Al$_{3}$NP$_{2}$ in No. 44; DFT-r2SCAN (remark: without LO-TO splitting); highest-frequency Γ mode without LO–TO splitting 669 1/cm
SnLiPd$_{2}$ in No. 225; DFT-r2SCAN; D(E) averaged from about 0.2 eV below to about 0.2 eV above E$_{F}$ 0.375 states/eV per atom; average electron speed at the Fermi level 9.267 10⁵ m/s
MoNbB$_{2}$ in No. 26; DFT-PBEsol; average volume per atom 11 Å^3/atom
AlMn$_{3}$Cr$_{2}$ in No. 123, at 5 GPa; WC; D(E) averaged from about 0.2 eV below to about 0.2 eV above E$_{F}$ 0.671 states/eV per atom
AuSr$_{2}$P in No. 166; rMS-RPBEl; electron effective mass 0.29 m_0
SnAlMg$_{6}$ in No. 38; DFT-PBEsol; D(E) averaged from about 0.2 eV below to about 0.2 eV above E$_{F}$ 0.359 states/eV per atom
Pt$_{2}$YSc in No. 123; r2SCAN+SOC; formation enthalpy -1.3 eV per atom
BaGeAs$_{2}$O$_{8}$ in No. 12, +1% isotropic strain within the (001) plane; DFT-r2SCAN; lowest optical-branch frequency at the BZ center (negative for an imaginary mode) 61.71 1/cm
Zr$_{2}$La$_{2}$O$_{5}$Te$_{2}$ in No. 139; DFT-r2SCAN; formation enthalpy -3.1 eV per atom
titanium(IV) oxide-II in No. 60; DFT-r2SCAN; density 4.325 g/cm^3; mean distance to the closest neighbouring atom 1.869 angstrom; length of lattice vector a 4.545 angstrom; cell parameter along the b axis 5.513 angstrom; c 4.894 angstrom; ⟨d$_{NN}$⟩ (Ti site, 7-fold coordination) 2.136 angstrom; vs measured: density 4350 kg/m³ (α-PbO2 type, theoretical density from unit cell), a = 4.531, b = 5.501, c = 4.906 Å (powder, on the paper's own axes)
HfTiPd in P4/nmm, on the lattice of HfTiCu; DFT-r2SCAN; D(E) averaged from about 0.2 eV below to about 0.2 eV above E$_{F}$ 0.747 states/eV per atom
ScBaTe$_{2}$F in No. 123; DFT-r2SCAN (remark: without LO-TO splitting); highest-frequency Γ mode without LO–TO splitting 297 1/cm